Computed values

| formula | symmetry | system | method | remark | result | expt. |
|---|---|---|---|---|---|---|
| In4AlN5 | #44 | -1.2% uniaxial strain along [010] | GFN1-xTB (tight binding) | - | volume 16.2 Å³/atom | - |
| Y6In3PN2 | C2/m | - | PBEsol | - | bulk modulus 79 GPa | - |
| CaMn2As2 | #164 | +2% biaxial strain in the (0001) plane | PBEsol | not the ground state | density of states within about 0.2 eV of the Fermi level 0.714 states/eV per atom; spin polarisation near the Fermi level -6.77 %; largest spin moment on one atom 2.353 μB; energy relative to the unstrained cell 6.902 meV/atom; mean in-plane stress, positive in tension 2.742 GPa | - |
| cubic BaNbO3 | - | - | rMS-RPBEl | - | density of states within about 0.4 eV of the Fermi level 0.257 states/eV per atom | - |
| Sr4Te3S | #221 | - | LDA | doubtful: it includes the strain energy of another functional's geometry | energy of mixing from SrS and SrTe in the Fm-3m structure 71.00 meV/atom | - |
| Hf2TiS5Se | Cm | +4.5% uniaxial strain along [100] | PET-OMAD-S+D3(BJ) (machine-learned potential) | - | energy relative to the unstrained cell 5.531 meV/atom; uniaxial stress, positive in tension 1.799 GPa | - |
| PtB (platinum monoboride) | #194 | - | HSEsol | - | theoretical band gap 0.00 eV | - |
| L12 Fe3Pt | Pm-3m | -1.2% biaxial strain in the (110) plane | HSE06 | - | theoretical band gap 0.00 eV | - |
| wurtzite CdS | P63mc | +2% uniaxial strain along [0001], other dimensions held | vdW-DF3-opt1 | - | theoretical band gap 0.90 eV | unstrained CdS (wurtzite, P63mc): band gap 2.42 eV (at Γ) |
| beta-molybdenum monoboride | - | -0.5% biaxial strain in the (010) plane | PBEsol | - | volume 10.1 Å³/atom | unstrained MoB (I41/amd): volume 10.23 Å³/atom (diffraction) |
| Cu2ZnGeSeS3 | #8 | - | SevenNet-l3i5 (machine-learned potential) | - | volume 19.9 Å³/atom | - |
| Ge2S3Se | #6 | - | r2SCAN+rVV10 | doubtful | mean electron effective mass 0.43 m_e | - |
| Zn3MoO6 | #146 | - | HSE06 | - | theoretical band gap 3.22 eV | - |
| CdI2-type silicon disulfide | #164 | - | HSE06+D3 | - | volume 18.3 Å³/atom | SiS2 (I-42d): volume 21.34 Å³/atom (diffraction) |
| CN | #58 | - | optB88-vdW | - | volume 6.2 Å³/atom | - |
| Na3LiTe2 | #115 | - | TASK | - | mean electron effective mass 0.35 m_e | - |
| KAgAu2Se2 | #12 | - | PET-OMat-S (machine-learned potential) | - | lowest optical phonon at the zone centre (negative if imaginary) 30.53 cm⁻¹ | - |
| Pt2AuCu3 | #123 | - | optPBE-vdW | without LO-TO splitting | highest zone-center phonon frequency 192 cm-1 | - |
| K3GeSe3 | C2/m | -1.2% biaxial strain in the (010) plane | r2SCAN | - | energy relative to the unstrained cell 1.307 meV/atom; mean in-plane stress, positive in tension -0.562 GPa | - |
| Rh2FeSb | I4/mmm | - | WC | - | theoretical band gap 0.00 eV | - |
| Al5Ga | #65 | - | r2SCAN | - | formation energy 0.03 eV/atom | - |
| Mg6Ag2Pd | #164 | - | r2SCAN | - | formation energy -0.25 eV/atom | - |
| In3AlN3As | P3m1 | - | HISS | - | density of states within about 0.2 eV of the Fermi level 0.041 states/eV per atom | - |
| HfWC | #157 | - | HSE06 | - | volume 13.9 Å³/atom | - |